Computed values

monoclinic Mg$_2$Cd$_3$SeTe$_4$ (Cm) / PBE / shortest distance from Cd to its first shell of neighbours: 2.712 Å / longest distance from Cd to its first shell of neighbours: 2.872 Å
pentlandite Co$_9$S$_8$, +1% biaxial strain in the (001) plane / WC / density of states within about 0.4 eV of the Fermi level: 0.432 states/eV per atom
In2GeSiO7 (Cm) / optB88-vdW (remark: doubtful: it includes the strain energy of another functional's geometry) / formation energy: -2.1 eV per atom
cubic ZrC (Fm-3m), on the lattice of TaC / r2SCAN+rVV10 / density of states within about 0.2 eV of the Fermi level: 0.122 states/eV per atom / shear modulus (Hill average): 238.6 GPa / Young's modulus (Hill average): 601.5 GPa / elastic constant C11: 882.0 GPa / elastic constant C12: 186.8 GPa / elastic constant C44: 184.7 GPa; vs experimental value: unstrained ZrC (Fm-3m): shear modulus 162 GPa, C11 470 GPa (roughly, at room temperature, from phonon dispersion curves), C12 100 GPa (roughly, at room temperature, from phonon dispersion curves), C44 160 GPa (roughly, at room temperature, from phonon dispersion curves); unstrained ZrC (cubic, Fm-3m): Young's modulus 382 GPa (293 K)
orthorhombic P (Cmce), at 0.5 GPa / PBE+D3(BJ) / lattice constant a: 3.332 Å / lattice constant b: 10.13 Å / lattice constant c: 4.107 Å / density: 2.969 g/cm³ / mean distance to the nearest neighbour: 2.231 Å / shortest distance from P to its first shell of neighbours: 2.231 Å; vs experimental value: P (A17, Cmce) at ambient pressure: density 2.69 g/cm³ (293 K); P (orthorhombic black phosphorus (A17), Cmce): a = 3.313, b = 10.473, c = 4.374 Å (neutron powder diffraction, on the paper's own axes)
trigonal Hg$_6$S$_3$Te$_2$Se (P31m) / PET-OMAD-S (machine-learned potential) (remark: without LO-TO splitting) / highest zone-center phonon: 245 cm⁻¹
tetragonal CuSn$_2$ZnO$_4$ (P4mm) / optB86b-vdW / density of states within about 0.2 eV of the Fermi level: 0.235 states/eV per atom
tetragonal InBi (P4/nmm), +2.4% uniaxial strain along [001], other dimensions held / PBE / density of states within about 0.2 eV of the Fermi level: 0.284 states/eV per atom / energy relative to the unstrained cell: 1.704 meV/atom / uniaxial stress, positive in tension: 0.738 GPa
orthorhombic BaSrZr$_2$O$_6$ (Pmm2) / LDA (remark: doubtful) / hole mass (harmonic mean over directions): 1.582 m_e
rhombohedral ZnSnO$_3$ (R3c), -1.2% biaxial strain in the (0001) plane / PBE0@PBE / calculated band gap: 3.6 eV; vs experimental value: unstrained ZnSnO3 (R3c): band gap 3.4 eV
trigonal NbMoN$_2$ (P-3m1) / PBE (remark: without LO-TO splitting) / highest zone-center phonon: 580 cm⁻¹
trigonal Hf$_2$SSe$_3$ (P3m1), +1% biaxial strain in the (0001) plane / MACE-MPA-0+D3(BJ) (machine-learned potential) / volume: 24 Å³ per atom